Simulation summary

chalcopyrite Sb$_2$SnZn ((110) plane strained biaxially by -2%) was studied in hybrid DFT (HSE06), where its volume equals 31 Å³ per atom. Within r2SCAN+rVV10, Ge4SiC3 (Pmm2) is found to have a volume of 17 Å³ per atom. Within DFT (PBEsol), BaRhO6Br (P312) is found to have a bulk modulus of 96 GPa. NaGaTe2 (I4/mcm) (using the InGaTe2 cell parameters) was studied in DFT (r2SCAN), where its calculated band gap equals 0.7 eV. Within DFT (r2SCAN), Mn4Al (I4/m) is found to have a volume of 11 Å³ per atom. Within DFT (LDA), C$_{10}$H$_{12}$N$_2$O$_8$Se$_2$ (P-1, No. 2) (remark: doubtful: it includes the strain energy of another functional's geometry) is found to have an energy of formation of -0.3 eV per atom. Within PBE0, Cl$_2$CrO$_2$Tl (Pmm2, No. 25) (alternating spin-up and spin-down (010) planes) is found to have a net moment of 0.0 μB per atom. HgPb$_3$S$_2$Se$_2$ (R3m, No. 160) was studied in PET-MAD-S 1.6 (machine-learned potential), where its volume equals 27 Å³ per atom. C$_2$InSnTi$_4$ (P-6m2, No. 187) was studied in hybrid DFT (HSE06), where its energy of formation equals -0.8 eV per atom. Within DFT (PBEsol), CoNi2 (Cmcm) is found to have a longitudinal speed of sound in a polycrystal of 6.455 km/s, a transverse speed of sound in a polycrystal of 3.549 km/s and an elastic Debye temperature of 539.6 K. Ti5Te8 (C2/m) was studied in DFT (r2SCAN), where its volume equals 26 Å³ per atom. Mg$_2$Se$_4$Si (P-3m1, No. 164) was studied in TPSSh, where its onset of strong absorption (10 per μm) equals 3.990 eV, its reflectance at 589 nm equals 18.89 %, its refractive index at 589 nm equals 2.538, its extinction coefficient at 589 nm equals 0.002, its refractive index at 193 nm equals 2.661 and its extinction coefficient at 193 nm equals 1.428. Within PET-MAD-S 1.6 (machine-learned potential), Pb$_2$S$_3$Se (Pmc2$_1$, No. 26) is found to have a transverse speed of sound in a polycrystal of 1.921 km/s and an elastic Debye temperature of 218.9 K. Within N12, IrNi$_3$Zr$_2$ (R-3m, No. 166) (remark: doubtful: it includes the strain energy of another functional's geometry) is found to have an energy of formation of -0.6 eV per atom. MnP-type GePd (Pnma, No. 62) ((001) plane strained biaxially by -3.6%) was studied in DFT (r2SCAN), where its lattice constant a equals 5.545 Å, its lattice constant b equals 3.454 Å, its lattice constant c equals 6.540 Å, its density equals 9.494 g/cm³, its mean distance to the nearest neighbour equals 2.472 Å and its shortest distance from Pd to its first shell of neighbours equals 2.472 Å. Experiment gives GePd (Pnma) a = 5.8, b = 3.5 Å (powder, X-ray diffraction, on the paper's own axes). PN2Cl5 (P1) was studied in SCAN+rVV10 (remark: doubtful), where its mean electron mass equals 3.06 electron masses. Within DFT (LDA), Mn$_2$Se$_6$Ti (P-3m1, No. 164) (P = 4 GPa) is found to have a net moment of 0.6 μB per atom. Within WC, Al$_6$MoO$_{12}$ (R-3, No. 148) (remark: doubtful: it includes the strain energy of another functional's geometry) is found to have an energy of formation of -2.8 eV per atom. CaO$_6$SrZr$_2$ (P4/mmm, No. 123) was studied in DFT (r2SCAN) (remark: doubtful), where its hole mass (harmonic mean over directions) equals 1.282 m_e. Within DFT (r2SCAN), Hf$_3$Si$_4$Ta$_3$ (Amm2, No. 38) (constrained to the Ti$_3$Ta$_3$Si$_4$ lattice) is found to have a density of states within about 0.2 eV of the Fermi level of 0.259 states/eV per atom. Pb$_6$S$_5$ (C2/m, No. 12) was studied in DFT (PBEsol), where its energy of formation equals -0.4 eV per atom. AgAu$_2$Ca$_3$In$_3$ (P-62m, No. 189) was studied in PET-OMAD-S (machine-learned potential), where its elastic constant C44 equals 35.34 GPa, its Poisson's ratio (Hill average) equals 0.326, its longitudinal speed of sound in a polycrystal equals 3.362 km/s, its transverse speed of sound in a polycrystal equals 1.708 km/s and its elastic Debye temperature equals 199.9 K. CaLa$_2$O$_6$Sn (R-3, No. 148) was studied in SCAN, where its calculated band gap equals 4.8 eV. Within MGGAC, Cu$_3$Nb (Pm-3m, No. 221) (remark: doubtful) is found to have a largest spin moment on one atom of 0.012 μB.